Calculated properties

Sn$_{3}$SrTe$_{4}$ (Pm$\bar{3}$m) by LDA -> average volume per atom 31.5 Å³ per atom
TaTiGe$_{2}$ (P4/mmm) by PBEsol -> average volume per atom 17.2 Å³ per atom
MoRuCo2 (P4/mmm) by PBEsol -> average volume per atom 12.1 Å³ per atom
hexagonal La2O3 (P-3m1), -1.2% biaxial strain in the (0001) plane by PET-OMat-S (machine-learned potential) -> average volume per atom 16.4 Å³ per atom; vs lab value: unstrained La2O3 (Ia-3): volume = 18.62 Å³/atom (diffraction)
Al$_{2}$InScN$_{4}$ (R3m) by PET-OMat-S (machine-learned potential) -> average volume per atom 10.3 Å³ per atom
anti-rutile dititanium nitride, +2.4% biaxial strain in the (001) plane by GFN1-xTB (tight binding) -> average volume per atom 12.7 Å³ per atom; vs lab value: unstrained Ti2N (P42/mnm): volume = 12.37 Å³/atom (diffraction)
Ag$_{2}$LiGe (Fm$\bar{3}$m) by r2SCAN -> average volume per atom 16.2 Å³ per atom; vs lab value: volume = 15.82 Å³/atom (diffraction)
tetragonal PTO, at 10 GPa by PET-OMat-S (machine-learned potential) -> average volume per atom 12.0 Å³ per atom; vs lab value: PbTiO3 (P4mm) at ambient pressure: volume = 12.66 Å³/atom (90 K, diffraction)
RhO2 (P42/mnm) by r2SCAN -> average volume per atom 10.4 Å³ per atom
AlB2-type niobium diboride, +1% uniaxial strain along [0001] by rev-vdW-DF2 -> average volume per atom 9.3 Å³ per atom
sulvanite NbCu$_{3}$Te$_{4}$ (P$\bar{4}$3m) by PBEsol -> average volume per atom 25.2 Å³ per atom
bcc lithium metal, +1.6% biaxial strain in the (001) plane by rev-vdW-DF2 -> average volume per atom 20.3 Å³ per atom; vs lab value: unstrained Li (Im-3m): volume = 21.63 Å³/atom (293 K, diffraction)